DFT results

| compound | symmetry | system | measured | theory | remark | electron affinity [eV] |
|---|---|---|---|---|---|---|
| CdBiO2Cl | - | neutral Cd vacancy in a sheet, 20-atom cell | - | PBE0@PBE | - | 5.41 |
| AlInCdO4 | R3m | (11-20) surface, t_film = 6.7 Å | - | PBE | - | 4.78 |
| SnSb2S2Te2 | - | sheet, in-plane strain ε_xx = ε_yy = -0.5% | - | HSE06 | doubtful | 4.00 |
| chalcopyrite InAgSe2 | - | (110) surface, t_film = 10.9 Å | - | r2SCAN | - | 4.56 |
| LaNaO2 | I41/amd | (001) surface, t_film = 5.7 Å | - | PBEsol | - | 1.20 |
| monoclinic InSe | C2/m | sheet, 4 layers | InSe (layered, R3m): electron affinity 4.45 eV (few layers) | LDA | - | 4.34 |
| InAlSe2 | - | sheet | - | HSE06@PBE | doubtful | 4.10 |
| B2 CsBr | - | (110) surface, t_film = 15.0 Å | - | r²SCAN+D3(BJ) | - | 0.68 |
| diamond-cubic Ge | Fd-3m | (111) surface, 10.0 Å film with H-terminated surfaces | - | LDA | - | 3.37 |
| CuCoHf2Ge2 | R3m | (11-20) surface, t_film = 8.2 Å | - | r2SCAN | - | 4.11 |
| ordered ZrNCl0.75I0.125Br0.125 | - | sheet | - | r2SCAN | doubtful | 4.59 |
| alpha-GeSe | Pnma | sheet, 3 layers thick | GeSe (Pnma): electron affinity 4.27 eV (ionisation energy less the band gap) | PBE0@PBE | - | 3.13 |
| ordered In0.8Ga0.2Sb | R3m | (11-20) surface, t_film = 9.3 Å | - | r2SCAN | - | 3.90 |
| PbBrI | R3m | sheet, 3 layers thick | - | rSCAN | doubtful | 3.77 |
| Mo4Te7Se | - | sheet | - | PBE | doubtful | 3.88 |
| CdI2-type SnSe2 | - | sheet, 2 layers thick | SnSe2 (P-3m1): electron affinity 5.18 eV (n-type) | LDA | - | 5.63 |
| PbMg2 | Fm-3m | (111) surface, t_film = 4.0 Å | - | r2SCAN | - | 3.29 |
| ordered AlP0.25As0.5Sb0.25 | Cm | (010) surface, t_film = 6.1 Å | - | optB88-vdW | - | 4.82 |
| thortveitite-type V2Cd2O7 | - | (110) surface, t_film = 11.1 Å | - | vdW-DF | - | 4.59 |
| GeSb2Se4 | R3m | sheet, 1L | - | r2SCAN | doubtful | 5.52 |
| Ta2O5 | Cmmm | (010) surface, t_film = 19.5 Å | Ta2O5 (phase not stated): electron affinity 3.3 eV | PBEsol | - | 4.72 |
| CuP2 | P21/c | (001) surface, t_film = 13.9 Å | - | PBEsol | - | 5.18 |
| LiH | Fm-3m | (001) surface, t_film = 10.1 Å | - | PBEsol+D3(BJ) | - | 1.58 |
| ordered Ge0.5Si0.5O2 | C2221 | (110) surface, t_film = 10.2 Å | - | PBE | - | 4.41 |
| α-PbO2-type TiO2 | - | (001) surface, t_film = 9.8 Å | TiO2 (rutile, P42/mnm): electron affinity 4 eV | r2SCAN | - | 4.44 |
| Si5C3Ge2 | C2 | (100) surface, 7.6 Å film | - | RPBE | - | 4.11 |
| ordered K0.5Rb0.5Au | Fm-3m | (110) surface, t_film = 8.7 Å | - | r²SCAN+rVV10 | - | 2.76 |
| Al2NP | P3m1 | (11-20) surface, t_film = 3.5 Å | - | PBE | - | 2.99 |
| CrCl3 | - | sheet | - | PBE | - | 4.91 |
| TiMgO3 | - | (0001) film, ~9 Å thick, outermost Ti replaced by Ge | - | rev-vdW-DF2 | - | 4.09 |
| CuTeBr | Fddd | sheet, 1 layer | - | PBE+D3(BJ) | - | 4.24 |
| ordered Hf0.5Zr0.5O2 | Pc | (010) surface, t_film = 15.2 Å | - | PBE | - | 3.61 |